TmIn3Al8P12 in P1 was studied in a fit to the RPA's screening (on r²SCAN's bands), where its screening parameter μ equals 1.20 Å⁻¹. Within r²SCAN, the (110) surface plane of Ce3Ni6Si2 in Im-3m is found to have a H adsorption energy (r2SCAN) of -0.98 eV, a S adsorption energy (r2SCAN) of -3.20 eV and an E_ads(H) − E_ads(S) (r2SCAN) of 2.23 eV. Within HSE, YF3 in P-3c1 is found to have a theoretical band gap Eg of 10.09 eV. Within r²SCANh, In3AsSe3 in R3m is found to have an E_form of -0.64 eV/atom. Ga10Si2O19 in Pm was studied in r²SCAN, where its mass density equals 4.59 g/cm³, its energy above the convex hull of competing phases equals 72 meV per atom and its cohesive energy of the solid equals 5.15 eV/atom. Within r²SCAN, the (10-11) surface of Ni4Al3Si in R3 (no spin) is found to have a specific surface energy of 1.91 J m-2. ZrFe3 in R-3m was studied in r²SCAN, where its bulk modulus B0 equals 152 GPa. Within r²SCAN, the (11-23) surface of Y3IrO6 in R-3 (remark: may be polar) is found to have a specific surface energy of 1.48 J m-2. GdNbO4 in I41/a was studied in r²SCAN, where its lowest zone-centre optical mode frequency equals 100 cm^-1. Within r²SCAN, Sc2ZrN3 in Immm is found to have a surface energy for the energetically favored orientation and termination of 1.47 J m-2 and a Φ (lowest-energy face, lowest-energy termination) of 2.09 eV. ScTiNi2Sn2 in R3m was studied in r²SCAN+rVV10, where its mass density equals 6.89 g/cm³, its energy above the convex hull of competing phases equals 12 meV per atom, its cohesive energy of the solid equals 4.94 eV/atom and its DOS(EF) equals 0.55 per eV per atom. Within r²SCAN, YSi3 in Cmcm is found to have a theoretical band gap Eg of 0.00 eV. Within r²SCAN, ScNi2Si2 in I4/mmm is found to have a bulk modulus B0 of 155 GPa. The (001) surface of HfPd2 in I4/mmm was studied in r²SCAN, where its ΔE_ads of undissociated H2O at the r²SCAN level equals -0.48 eV. The (111) surface plane of MgCu4Sn in F-43m was studied in RPBE, where its E_ads of OH (RPBE) equals -0.06 eV, its RPBE-calculated chlorine adsorption energy ΔE_Cl* equals -1.18 eV and its RPBE-calculated ΔE_ads(Cl) − ΔE_ads(OH) equals -1.115 eV. Within HSE, PbGe(BO3)2 in R-3 is found to have a theoretical minimum vertical gap between the valence and conduction bands of 6.02 eV and a theoretical E_gap with SO coupling of 5.17 eV. B1 HfN (compare: structure) was studied in DFT-LDA, where its LDA equilibrium volume equals 11.15 Å³ per atom and its LDA-calculated formation enthalpy ΔHf at 0 K equals -2.106 eV/atom. Experimentally, HfN (Fm-3m) has a volume of 11.53 Å³/atom (diffraction) and a formation enthalpy of -88.2 kcal/mol (B1, 298 K). Na3InO3 in P21/c was studied in r²SCAN, where its E_form equals -1.60 eV/atom. Tm6NpO12 in R-3 was studied in r²SCAN, where its E_form equals -3.88 eV/atom. Within RPA, on RPBE's structures, the (110) surface plane of bcc V (sites: 2) is found to have a CO adsorption energy (RPA) of -2.38 eV. CaNb2O4 in Pbcm was studied in HSE, where its net magnetic moment μ equals 0.00 μ_B/atom. BaPbOTe in Pnma was studied in r²SCAN+rVV10, where its mass density equals 7.05 g/cm³, its energy above the convex hull of competing phases equals -28 meV per atom and its cohesive energy of the solid equals 4.44 eV/atom. Within HSE, Ba2SeO5 in Pnma is found to have a theoretical minimum vertical gap between the valence and conduction bands of 4.63 eV, a theoretical E_gap with SO coupling of 4.63 eV, a mass density of 5.74 g/cm³ and an energy above the convex hull of competing phases of 54 meV per atom. Within r²SCAN, the Vac_O^{×} defect in ordered Hg0.5Zn0.5O in R-3m (O-rich) is found to have a formation energy E_f of 1.66 eV. TaMo2 in I4/mmm was studied in r²SCAN, where its bulk modulus B0 equals 254 GPa. Within r²SCAN, the (110) surface of zinc-blende CdTe in F-43m is found to have a VBM depth below vacuum of 5.52 eV. When it is measured, the ionisation energy is 5.78 eV ((110) face). alpha-SrSiO3 was studied in HSE, where its theoretical minimum vertical gap between the valence and conduction bands equals 6.48 eV. Within HSE, Nd3GaO6 in Cmc2_1 (remark: 4f levels left out) is found to have a theoretical band gap Eg of 5.29 eV. CrVO4-type TlPO4 was studied in r²SCAN, where its shear modulus equals 36 GPa and its E equals 94 GPa. Within r²SCANh, MgZn7Sn16O40 in Fmm2 is found to have a theoretical E_gap with SO coupling of 2.67 eV, a mass density of 6.07 g/cm³ and an energy above the convex hull of competing phases of 84 meV per atom. The (30-31) surface of Cs3K in P63/mmc was studied in r²SCAN+rVV10, where its specific surface energy equals 0.10 J m-2. Si2Te in Pmmn was studied in r²SCAN, where its shear modulus equals 25 GPa and its E equals 59 GPa.